Computed values

MoSeTe (R3m); r2SCAN+rVV10; E_f -0.51 eV atom⁻¹
PW3 (I-42m); r2SCAN; E_f -0.11 eV atom⁻¹
AlClO (Pmmn); r2SCAN+rVV10; E_f -2.69 eV atom⁻¹; vs measured: formation enthalpy -794.8 kJ/mol (powder, 298 K, solution calorimetry)
Cs2NaCoF6 (C2/m); r2SCAN+U; E_f -2.76 eV atom⁻¹
F6Mg2Sr (P-31m); r2SCAN; E_f -3.95 eV atom⁻¹
OPSmZn (R-3m); r2SCAN; E_f -2.07 eV atom⁻¹
SiSeS (Ima2); r2SCAN+rVV10; E_f -0.61 eV atom⁻¹
RhSn2 (Cmce); r2SCAN; E_f -0.40 eV atom⁻¹